Computed values

Within DFT-PBE, a Pb-for-Sc substitution (PbSc) in Sc<sub>2</sub>O<sub>3</sub> (scandia) (R-3c, #167) (Pb doping level: 6.25%) is found to have a lattice constant a of 5.404 Å, a lattice constant c of 14.40 Å, a mean distance from the doped site to its 6 nearest neighbours of 2.352 Å and a change in volume per atom of 2.148 %.

Within DFT-PBEsol, a (100) film of FeAs2 (about 10 Å thick, with P for the outermost As) is found to have a density of states within about 0.2 eV of the Fermi level of 0.510 states/eV per atom.

Within HSE03, the (100) surface of tetragonal SrTiO3 (I4/mcm) (8.3 Å film) is found to have an electron affinity of 3.3 eV. As measured, SrTiO3 (perovskite, Pm-3m) has an electron affinity of 4.1 eV (single crystal).

Within DFT-PBEsol, FeNi<sub>6</sub>Pt (Fm-3m, #225) is found to have a formation energy of -0.1 eV/atom.